Simulation summary

Ni3Cs2P2I2 in Fmm2, -0.5% biaxial strain in the (100) plane / GGA-PBEsol / electron effective mass: 0.76 m_0
Cu in Im-3m / MACE-MPA-0 (machine-learned potential) / mean atomic volume: 12.1 Å3/atom [expt.: Cu (Fm-3m): volume 11.81 Å³/atom (diffraction)]
Nb2LaKSe6 in P4/mmm / SevenNet-l3i5 (machine-learned potential) / heat of formation: -0.97 eV atom⁻¹
InVSe4 in P21/c, no spin / GGA-PBE (remark: doubtful: it includes the strain energy of another functional's geometry) / energy relative to the solution obtained from ferromagnetic initial spins: 174.4 meV per V atom